First-principles data

tetragonal KGe$_2$Br$_5$ [No. 140], using the KSn$_2$Br$_5$ cell parameters; r2SCAN meta-GGA; reciprocal of the direction-averaged inverse hole effective mass: 2.633 m₀
CdSe, sheet; GGA-PBE; calculated smallest direct gap: 1.215 eV
AlN [P63/mmc]; DFT-LDA; atomic volume: 15 Å^3/atom; vs experiment: AlN (P63mc): volume = 10.43 Å³/atom (diffraction)
cubic ordered Sn$_{0.5}$Si$_{0.5}$O$_2$ [No. 216]; rigid-ion Morse (force field); lowest zone-center optical phonon frequency (negative if imaginary): 76.63 cm⁻¹
L12 Ni3Pd [Pm-3m]; GGA-PBE; C$_{44}$: 110.8 GPa; largest local spin magnetic moment μ$_{spin}$: 0.740 μ_B; VRH Poisson's ratio: 0.307; longitudinal sound speed in the polycrystalline material: 5.517 km/s; transverse sound velocity v$_t$ of the polycrystalline aggregate: 2.913 km/s; θ$_D$^el: 422.4 K
WVS₃Se [P3m1, #156]; HSE06 hybrid DFT; largest local spin magnetic moment μ$_{spin}$: 1.012 μ_B
B2 CoFe [Pm-3m]; MACE-MPA-0 (machine-learned potential); E − E(P21/m): -53.94 meV/atom
rhombohedral ordered Sn$_{0.25}$Si$_{0.25}$Ge$_{0.5}$ [No. 160]; rSCAN (remark: doubtful); electronic DOS in a window of about ±0.2 eV centered on the Fermi energy: 0.024 states/eV per atom
tetragonal ordered Si$_{0.5}$Ge$_{2.5}$N$_4$ [No. 82], (001) plane strained biaxially by +2%, remaining dimensions unchanged; GGA-PBE; average nearest-neighbour interatomic distance: 1.839 Å; minimum distance from Ge to its nearest neighbors: 1.868 Å; distance from germanium to the furthest atom in its first coordination sphere: 1.908 Å
rhombohedral ordered Cd$_{0.5}$Zn$_{0.5}$SiO$_3$ [No. 146]; r2SCAN meta-GGA; a: 4.831 Å; lattice parameter c: 14.55 Å; volumetric mass density: 5.588 g/cc; average nearest-neighbour interatomic distance: 1.837 Å; minimum distance from Si to its nearest neighbors: 1.753 Å; distance from silicon to the furthest atom in its first coordination sphere: 1.855 Å
β-Si$_3$N$_4$, under biaxial strain of -1% in the (0001) plane; HSE06@PBE; calculated electronic band gap: 5.6 eV; vs experiment: unstrained Si3N4 (amorphous): band gap = 5.0 eV (approximate value)
monoclinic sodium silver chloride (Na$_3$Ag$_2$Cl$_5$) [No. 12]; GGA-PBE; atomic volume: 23 Å^3/atom